Calculated properties

formula, symmetry, case, method, remark, result, observed
SrHfO3 (strontium hafnate), "Pm-3m, No. 221", on the lattice of SrRuO3, PBEsol, -, theoretical minimum direct band gap 3.915 eV, "SrHfO3 (Pnma): band gap = 6.1 eV (film, spectroscopic ellipsometry)"
LiNbO2 (lithium niobite), "P6_3/mmc, No. 194", at 4.5 GPa, LDA, -, electron effective mass 1.57 m0, -
ZnPb3O4, "I4mm, No. 107", -, LDA, -, electron effective mass 0.48 m0, -
Mg3ZnSe4, "Cm, No. 8", -, SevenNet-l3i5 (machine-learned potential), -, bulk modulus B 47 GPa, -
Y2CrCoO6, "P-6m2, No. 187", -, r²SCAN, -, net magnetization 0.69 Bohr magnetons per atom, -
FeCoPd, "I4mm, No. 107", -, MACE-MPA-0 (machine-learned potential), doubtful: it relaxed to a cell whose proportions differ from the given one's by over 8%, volume 13.0 Å^3/atom, -
rocksalt rubidium hydride, "Fm-3m, No. 225", "+1.5% biaxial strain in the (001) plane, other dimensions held", r²SCAN, -, theoretical minimum direct band gap 3.313 eV, "unstrained RbH (Fm-3m): band gap = 4.91 eV (powder, optical transmission)"
In2Ga2N3As, "Pmm2, No. 25", -, GFN1-xTB (tight binding), -, volume 16.8 Å^3/atom, -
Ho9Cr4Pd, "P6_3/mmc, No. 194", -, PBE, -, a 9.195 Å; lattice parameter c 9.250 Å, -
PbSiC2, "P3m1, No. 156", P3m1 order with 25% unlike pairs, PET-OMat-S (machine-learned potential), -, relative energy E_rel (reference: P63mc ordering) 23.88 meV/atom, -
CoMgAl4O8, "F-43m, No. 216", -, rigid-ion Morse (force field), -, softest optical mode frequency at q = 0 (negative if unstable) 211.7 1/cm, -
Hf3TeSSe4, "Cm, No. 8", -, PBE, doubtful: it includes the strain energy of another functional's geometry, E_f -1.28 eV/atom, -
VLiI2F, "P2/m, No. 10", -, LDA, -, maximum site-projected spin moment 2.677 μ_B, -
NbMoSe3Te, P3m1, -, rVV10, -, volume 23.5 Å^3/atom, -
VCoSi, "F-43m, No. 216", -3% biaxial strain in the (001) plane, PBEsol, -, ρ 6.155 g/cm3; mean NN distance 2.297 Å; shortest bond length from Si to its first coordination sphere 2.297 Å; largest Si–ligand distance in the first coordination shell 2.297 Å; relative change in the (001) interplanar spacing 2.660 %, -
Ta2NbPO10, "Pmm2, No. 25", -, SevenNet-l3i5 (machine-learned potential), -, volume 11.9 Å^3/atom, -
CoNiAs2, "P-3m1, No. 164", -2.4% uniaxial strain along [11-20], PW91, -, theoretical bandgap energy 0.00 eV, -
AlB2 (aluminum diboride), "P6/mmm, No. 191", on the lattice of MgB2, r²SCAN, -, bulk modulus B 117 GPa, unstrained AlB2 (P6/mmm): bulk modulus = 170 GPa
CuCdFeF6, P-31c, -, PBE+U, -, E_f -2.25 eV/atom, -
TiSiO4 (titanium orthosilicate), "Cmmm, No. 65", -1% uniaxial strain along [001], MACE-MPA-0 (machine-learned potential), -, energy relative to the unstrained structure 1.258 meV/atom; longitudinal stress in uniaxial tension (+) or compression (−) -4.353 GPa, -
Nb5C6, "P6_3/mcm, No. 193", -, SevenNet-l3i5 (machine-learned potential), -, elastic constant C44 112.3 GPa, -
Bi-IV, Cmce, -, PBEsol, -, largest Bi–ligand distance in the first coordination shell 3.705 Å, -
SrCaRu2O6, "I-42m, No. 121", "+2.4% biaxial strain in the (001) plane, other dimensions held", PBE, -, density of states within about 0.2 eV of the Fermi energy 0.503 states/eV per atom; spin polarization near the Fermi level -48.45 %; maximum site-projected spin moment 1.055 μ_B; energy relative to the unstrained structure 14.93 meV/atom; mean in-plane stress (negative in compression) 7.832 GPa, -
Pd3As2Se2, "C2/m, No. 12", -, optB88-vdW, doubtful: it includes the strain energy of another functional's geometry, E_f -0.18 eV/atom, -